r2SCAN+rVV10 predicts that RbCd2Zn2Sb3 [P4mm, tetragonal] has a cell volume per atom of 28.6 A^3/atom.
r2SCAN+U gives BaMnO(PO4) [C2/m, monoclinic] a cell volume per atom of 14.7 A^3/atom.
r2SCAN+U gives KMn(SO4)2 [C2/m, monoclinic] a cell volume per atom of 14.0 A^3/atom.
r2SCAN meta-GGA gives ScNi [Pnma] a cell volume per atom of 16.3 A^3/atom. Experimentally, ScNi (Pm-3m) has a volume of 15.94 Å³/atom (diffraction).